First-principles data

ordered BaSn<sub>0.5</sub>Ge<sub>0.5</sub>O<sub>3</sub> (P4/mmm) was studied in DFT (PBEsol), where its lattice constant a equals 4.038 Å, its lattice constant c equals 8.009 Å, its density equals 7.147 g/cm³, its mean distance to the nearest neighbour equals 2.131 Å, its shortest distance from Ba to its first shell of neighbours equals 2.781 Å and its longest distance from Ba to its first shell of neighbours equals 2.908 Å.
Within r2SCAN meta-GGA, monoclinic strontium aluminate is found to have a lattice constant a of 5.168 Å, a lattice constant b of 8.814 Å, a lattice constant c of 8.452 Å, a density of 3.554 g/cm³, a mean distance to the nearest neighbour of 1.861 Å and a β of the conventional cell of 93.48 °. As measured, SrAl2O4 (P21) has a = 8.447, b = 8.816, c = 5.163 Å (diffraction, on the paper's own axes).
Within r2SCAN meta-GGA, shandite-type Pb<sub>2</sub>Rh<sub>3</sub>S<sub>2</sub> is found to have a lattice constant a of 5.749 Å, a lattice constant c of 13.95 Å, a density of 9.822 g/cm³, a mean distance to the nearest neighbour of 2.473 Å, a shortest distance from Rh to its first shell of neighbours of 2.316 Å and a longest distance from Rh to its first shell of neighbours of 2.316 Å. Experiment gives it a = 5.73 Å (rhodplumsite) and a density of 9.74 g/cm³ (rhodplumsite, calculated from cell, X-ray).
Li9BiSb2 (Immm) (+1.5% biaxial strain in the (001) plane) was studied in HSE06 hybrid DFT, where its lattice constant a equals 4.718 Å, its lattice constant b equals 6.651 Å, its lattice constant c equals 13.90 Å, its density equals 3.921 g/cm³, its mean distance to the nearest neighbour equals 2.839 Å and its shortest distance from Li to its first shell of neighbours equals 2.828 Å.
Within DFT (PBEsol), ordered PbS<sub>0.5</sub>Te<sub>0.5</sub> (Pmc2<sub>1</sub>) is found to have a lattice constant a of 4.301 Å, a lattice constant b of 7.458 Å, a lattice constant c of 7.875 Å, a density of 7.547 g/cm³ and a mean distance to the nearest neighbour of 2.861 Å.
Within DFT (PBEsol), Ni<sub>3</sub>Co<sub>3</sub>GeSi<sub>5</sub> (Pmm2) is found to have a lattice constant a of 2.864 Å, a lattice constant b of 3.348 Å, a lattice constant c of 14.20 Å, a density of 6.905 g/cm³, a mean distance to the nearest neighbour of 2.329 Å and a shortest distance from Ge to its first shell of neighbours of 2.353 Å.
Within DFT (PBEsol), CoNi5 (P-62m) (-2% biaxial strain in the (0001) plane) is found to have a lattice constant a of 4.159 Å, a lattice constant c of 4.053 Å, a density of 9.638 g/cm³, a mean distance to the nearest neighbour of 2.399 Å, a shortest distance from Ni to its first shell of neighbours of 2.396 Å and a longest distance from Ni to its first shell of neighbours of 2.456 Å.
Within DFT (PBEsol), Cr6CoRh (P-4m2) is found to have a lattice constant a of 4.509 Å, a lattice constant c of 9.050 Å, a density of 8.550 g/cm³ and a mean distance to the nearest neighbour of 2.288 Å.
ordered W<sub>0.5</sub>Mo<sub>0.5</sub>P<sub>1.25</sub>As<sub>0.75</sub> (Cm) was studied in r2SCAN meta-GGA, where its lattice constant a equals 15.31 Å, its lattice constant b equals 3.215 Å, its lattice constant c equals 10.22 Å, its density equals 8.315 g/cm³, its mean distance to the nearest neighbour equals 2.331 Å and its β of the conventional cell equals 131.8 °.
Within r2SCAN meta-GGA, NbTi<sub>5</sub> (Amm2) (-2% uniaxial strain along [001]) is found to have a lattice constant a of 4.415 Å, a lattice constant b of 3.316 Å, a lattice constant c of 14.19 Å, a density of 5.311 g/cm³, a mean distance to the nearest neighbour of 2.801 Å and a shortest distance from Nb to its first shell of neighbours of 2.793 Å.
Rh<sub>3</sub>HfB (Pm-3m) was studied in r2SCAN meta-GGA, where its lattice constant a equals 4.095 Å, its density equals 12.04 g/cm³ and its mean distance to the nearest neighbour equals 2.217 Å.
ordered Al<sub>0.5</sub>Ga<sub>0.5</sub>N (P-3m1) was studied in HSE06 hybrid DFT, where its lattice constant a equals 2.915 Å, its lattice constant c equals 14.30 Å, its density equals 5.902 g/cm³ and its mean distance to the nearest neighbour equals 2.056 Å.
ordered Ta<sub>0.5</sub>Nb<sub>0.5</sub>Pd<sub>2</sub> (Cmmm) was studied in r2SCAN meta-GGA, where its lattice constant a equals 4.753 Å, its lattice constant b equals 8.416 Å, its lattice constant c equals 4.753 Å, its density equals 12.22 g/cm³, its mean distance to the nearest neighbour equals 2.742 Å and its shortest distance from Nb to its first shell of neighbours equals 2.743 Å.
TiPb<sub>2</sub>O<sub>4</sub> (I4/mmm) (at 3 GPa) was studied in HSE06 hybrid DFT, where its lattice constant a equals 3.871 Å, its lattice constant c equals 12.78 Å, its density equals 9.128 g/cm³, its mean distance to the nearest neighbour equals 2.111 Å, its shortest distance from O to its first shell of neighbours equals 1.935 Å and its longest distance from O to its first shell of neighbours equals 1.976 Å.
Within r2SCAN meta-GGA, GaV<sub>2</sub>C (P6<sub>3</sub>/mmc) (+2% biaxial strain in the (0001) plane) is found to have a lattice constant a of 2.976 Å, a lattice constant c of 12.59 Å, a density of 6.317 g/cm³, a mean distance to the nearest neighbour of 2.192 Å, a shortest distance from Ga to its first shell of neighbours of 2.694 Å and a longest distance from Ga to its first shell of neighbours of 2.976 Å. Measurements on unstrained GaV2C (P63/mmc) find a = 2.937, c = 12.875 Å (295 K, powder XRD) and a density of 6.39 g/cm³ (theoretical density from lattice parameters).
Within r2SCAN meta-GGA, Al<sub>2</sub>Sr<sub>3</sub>Ge<sub>2</sub> (Immm) (-1.5% biaxial strain in the (100) plane) is found to have a lattice constant a of 4.256 Å, a lattice constant b of 4.798 Å, a lattice constant c of 18.94 Å, a density of 3.968 g/cm³, a mean distance to the nearest neighbour of 2.879 Å and a shortest distance from Sr to its first shell of neighbours of 3.286 Å.
Within HSE06 hybrid DFT, Rb2KYF6 (Fm-3m) is found to have a lattice constant a of 9.393 Å, a density of 3.309 g/cm³ and a mean distance to the nearest neighbour of 2.429 Å.
Within DFT (PBEsol), Fe<sub>5</sub>Ge (P-3m1) (-0.5% biaxial strain in the (11-20) plane) is found to have a lattice constant a of 3.965 Å, a lattice constant c of 4.853 Å, a density of 8.805 g/cm³, a mean distance to the nearest neighbour of 2.399 Å, a shortest distance from Fe to its first shell of neighbours of 2.386 Å and a longest distance from Fe to its first shell of neighbours of 2.859 Å.
MnPd (P4/mmm) (+1% biaxial strain in the (001) plane) was studied in DFT (PBEsol) (remark: not the ground state), where its lattice constant a equals 2.939 Å, its density equals 9.268 g/cm³, its mean distance to the nearest neighbour equals 2.668 Å, its shortest distance from Pd to its first shell of neighbours equals 2.668 Å, its longest distance from Pd to its first shell of neighbours equals 2.939 Å and its strain normal to the (001) plane equals -1.548 %. When unstrained MnPd (P4/mmm) is measured, a = 2.877, c = 3.585 Å (diffraction).
Within DFT (PBEsol), RhFeBaO<sub>6</sub> (P312) (at 1.5 GPa) (remark: doubtful) is found to have a lattice constant a of 5.061 Å, a lattice constant c of 5.484 Å, a density of 5.352 g/cm³, a mean distance to the nearest neighbour of 1.925 Å, a shortest distance from O to its first shell of neighbours of 1.827 Å and a longest distance from O to its first shell of neighbours of 1.924 Å.
Cd<sub>5</sub>SnSe<sub>3</sub>TeS<sub>2</sub> (Cm) was studied in r2SCAN meta-GGA, where its lattice constant a equals 13.43 Å, its lattice constant b equals 4.076 Å, its lattice constant c equals 11.44 Å, its density equals 6.501 g/cm³, its mean distance to the nearest neighbour equals 2.790 Å and its β of the conventional cell equals 115.2 °.
Within r2SCAN meta-GGA, ordered Hg<sub>0.2</sub>Zn<sub>0.8</sub>S<sub>0.4</sub>Te<sub>0.6</sub> (R3m) (-1% biaxial strain in the (0001) plane) is found to have a lattice constant a of 4.137 Å, a lattice constant c of 52.05 Å, a density of 5.869 g/cm³, a mean distance to the nearest neighbour of 2.480 Å, a shortest distance from Hg to its first shell of neighbours of 2.753 Å and a longest distance from Hg to its first shell of neighbours of 2.768 Å.
SrSnO<sub>3</sub> (strontium stannate) (P6<sub>3</sub>mc) (at 15 GPa) was studied in r2SCAN meta-GGA, where its lattice constant a equals 5.401 Å, its lattice constant c equals 5.270 Å, its density equals 6.344 g/cm³, its mean distance to the nearest neighbour equals 2.145 Å and its mean distance from the Sn site to its 6 nearest neighbours equals 2.041 Å. Experiment gives SrSnO3 (perovskite, Pnma) at ambient pressure a density of 6.434 g/cm³ (from unit-cell volume).
Zn<sub>2</sub>SnCdTe<sub>4</sub> (I-4) (+0.75% biaxial strain in the (001) plane) was studied in HSE06 hybrid DFT, where its lattice constant a equals 6.629 Å, its lattice constant c equals 12.56 Å, its density equals 5.250 g/cm³, its mean distance to the nearest neighbour equals 2.750 Å, its shortest distance from Cd to its first shell of neighbours equals 2.877 Å and its longest distance from Cd to its first shell of neighbours equals 2.877 Å.
Ga<sub>4</sub>In<sub>3</sub>BN<sub>8</sub> (P3m1) was studied in r2SCAN meta-GGA, where its lattice constant a equals 3.259 Å, its lattice constant c equals 21.42 Å, its density equals 6.287 g/cm³ and its mean distance to the nearest neighbour equals 1.919 Å.
Within HSE06+D3, C<sub>2</sub>MgN<sub>2</sub>Se<sub>2</sub> (P2<sub>1</sub>/c) (at 4.5 GPa) is found to have a lattice constant a of 5.324 Å, a lattice constant b of 3.609 Å, a lattice constant c of 11.93 Å, a density of 3.396 g/cm³, a mean distance to the nearest neighbour of 1.468 Å and a shortest distance from C to its first shell of neighbours of 1.162 Å.
Within r2SCAN meta-GGA, Zn<sub>5</sub>Cd<sub>2</sub>Te<sub>7</sub> (R3m) (+1% biaxial strain in the (0001) plane) is found to have a lattice constant a of 4.447 Å, a lattice constant c of 75.57 Å, a density of 5.562 g/cm³, a mean distance to the nearest neighbour of 2.675 Å, a shortest distance from Te to its first shell of neighbours of 2.643 Å and a longest distance from Te to its first shell of neighbours of 2.825 Å.
Within r2SCAN meta-GGA, ZnPb<sub>2</sub>STe<sub>2</sub> (I4/mmm) (at 4.5 GPa) is found to have a lattice constant a of 4.421 Å, a lattice constant c of 17.10 Å, a density of 7.624 g/cm³, a mean distance to the nearest neighbour of 2.597 Å and a mean distance from the Zn site to its 6 nearest neighbours of 2.938 Å.
AgAlSe<sub>2</sub> (silver aluminum selenide) (Amm2) was studied in r2SCAN meta-GGA, where its lattice constant a equals 8.363 Å, its lattice constant b equals 8.118 Å, its lattice constant c equals 11.79 Å, its density equals 4.860 g/cm³ and its mean distance to the nearest neighbour equals 2.434 Å. As measured, AgAlSe2 (chalcopyrite, I-42d) has a density of 5.07 g/cm³ (X-ray).
Within HSE06+D3, ordered Al<sub>0.25</sub>Ga<sub>0.75</sub>SI (Cm) is found to have a lattice constant a of 10.44 Å, a lattice constant b of 7.629 Å, a lattice constant c of 9.168 Å, a density of 3.968 g/cm³, a mean distance to the nearest neighbour of 2.357 Å and a β of the conventional cell of 90.21 °.
Within r2SCAN meta-GGA, WTiO<sub>5</sub> (Amm2) is found to have a lattice constant a of 3.762 Å, a lattice constant b of 3.803 Å, a lattice constant c of 12.72 Å, a density of 5.689 g/cm³, a mean distance to the nearest neighbour of 1.882 Å and a shortest distance from Ti to its first shell of neighbours of 1.881 Å.
HfPd6Al (Cmmm) (P4/mmm order) was studied in r2SCAN meta-GGA, where its lattice constant a equals 5.583 Å, its lattice constant b equals 5.585 Å, its lattice constant c equals 7.776 Å, its density equals 11.56 g/cm³ and its mean distance to the nearest neighbour equals 2.750 Å.